Calculated properties

DFT-PBEsol run on orthorhombic perovskite yttrium indium oxide, at a pressure of 6 GPa finished: lowest zone-center optical phonon frequency (negative if imaginary) = -35.30 cm^-1, average high-frequency dielectric constant = 4.622, polarization-averaged long-wavelength refractive index = 2.150
vdW-DF-cx run on VHfTa2N4 (P4mm), at the lattice parameters of Ta2NbVN4 finished: density of states N(E) averaged over approximately EF ± 0.2 eV = 0.475 states/eV per atom
r²SCAN-L run on AlBaSr2 (P4mm), at the lattice parameters of Sr2CaAl finished: density of states N(E) averaged over approximately EF ± 0.2 eV = 0.857 states/eV per atom, average Fermi velocity = 2.687 10⁵ m/s
DFT-r2SCAN run on Zn2Pt2Rh2VNb (C222) finished: a-axis lattice constant = 5.596 Å, lattice parameter b = 7.347 Å, lattice parameter c = 5.602 Å, theoretical density = 12.55 g/cm3, mean NN distance = 2.692 Å
DFT-PBEsol run on TiHfC (Pmn21) (remark: without LO-TO splitting) finished: highest phonon wavenumber at q = 0 (without LO–TO splitting) = 650 cm^-1
DFT-HSE06 run on Fe2GaV (Fm-3m), -2.25% biaxial strain in the (001) plane, other dimensions held (remark: doubtful) finished: computed Eg (direct) = 1.806 eV
DFT-PBEsol run on Pb3SiGe4 (Pmm2) finished: ΔEf = 0.25 eV per atom
DFT (LDA) run on YGe2NbO8 (I-4) (remark: doubtful: it includes the strain energy of another functional's geometry) finished: ΔEf = -2.72 eV per atom
BLYP run on zinc oxide (ZnO), shear strain of +1.5% between the [1-100] and [11-20] directions (remark: without LO-TO splitting) finished: highest phonon wavenumber at q = 0 (without LO–TO splitting) = 514 cm^-1; vs observed: unstrained ZnO (P63mc): highest zone-centre phonon 551.7 cm⁻¹ (single crystal, 10 K, inelastic neutron scattering)
DFT-HSE06 run on BiPb2YO6 (C2/m) finished: computed Eg (direct) = 2.826 eV
SOGGA11 run on CaFeF6 (R-3) (remark: doubtful) finished: atomic volume = 16.7 A^3/atom
DFT-HSE06 run on PtGeTe (P213) finished: computed electronic band gap = 0.51 eV
DFT-PBEsol run on HfSiC2 (P63mc), at a pressure of 2.5 GPa finished: computed Eg (direct) = 0.984 eV
DFT-PBEsol run on HgMgI2 (P63/mmc) finished: atomic volume = 40.8 A^3/atom
vdW-DF2 run on Zn2HfSi (P4/mmm) finished: atomic volume = 17.3 A^3/atom
DFT (LDA) run on RhIrV (P63/mmc) (remark: doubtful: it includes the strain energy of another functional's geometry) finished: ΔEf = -0.37 eV per atom
MS-B86bl run on Y4NS3 (Cmmm) finished: density of states N(E) averaged over approximately EF ± 0.2 eV = 0.322 states/eV per atom
PET-OMat-S (machine-learned potential) run on Sc3C2 (R-3c) finished: arithmetic mean of the Voigt and Reuss shear moduli = 60.90 GPa, isotropic Young's modulus in the Voigt–Reuss–Hill (VRH) scheme = 156.4 GPa, E − E(P-3m1) = 27.85 meV/atom, VRH Poisson's ratio = 0.284, longitudinal wave velocity of the polycrystalline aggregate = 7.665 km/s, transverse elastic wave velocity in the polycrystal = 4.208 km/s
DFT-HSE06 run on AuKTe2 (P4/mbm) finished: computed Eg (direct) = 1.652 eV, harmonic average of the effective mass of holes over crystal directions = 0.856 mₑ
DFT-r2SCAN run on InPd (Pm-3m), (111)-plane biaxial strain: +2%, cell clamped out of plane (remark: without LO-TO splitting) finished: highest phonon wavenumber at q = 0 (without LO–TO splitting) = 135 cm^-1
DFT-r2SCAN run on Zn3Hg2S2Te3 (R3m), shear strain of +4.5% between the [1-100] and [11-20] directions finished: computed electronic band gap = 0.00 eV
DFT-r2SCAN run on Ag2SbOF5 (Imm2) finished: electron effective mass = 0.54 mₑ
DFT-HSE06 run on VLiF6 (Fm-3m) finished: computed Eg (direct) = 4.884 eV
DFT-PBEsol run on CsK2F3 (P-3m1) (remark: without LO-TO splitting) finished: highest phonon wavenumber at q = 0 (without LO–TO splitting) = 271 cm^-1
DFT-r2SCAN run on Zr4CN3 (R-3m), at a pressure of 3 GPa finished: lowest zone-center optical phonon frequency (negative if imaginary) = 124.7 cm^-1
DFT-r2SCAN run on Al5P4As (Imm2), at a pressure of 4 GPa (remark: without LO-TO splitting) finished: highest phonon wavenumber at q = 0 (without LO–TO splitting) = 475 cm^-1
DFT-PBEsol run on barium hexafluoropalladate (BaPdF6) (Fm-3m) finished: bulk modulus B = 45 GPa
DFT-PBEsol run on AgCsI2 (P4/nmm) finished: computed electronic band gap = 1.10 eV
DFT-r2SCAN run on LiInCaS3 (C2/m) finished: atomic volume = 20.1 A^3/atom
vdW-DF2 run on Ni2PdGe4 (R-3m) finished: density of states N(E) averaged over approximately EF ± 0.2 eV = 0.367 states/eV per atom
DFT (LDA) run on SrBaGe2O6 (Fm-3m) finished: computed electronic band gap = 0.00 eV
DD-PBE0 run on KLiSnS2 (C2/m) finished: computed electronic band gap = 2.93 eV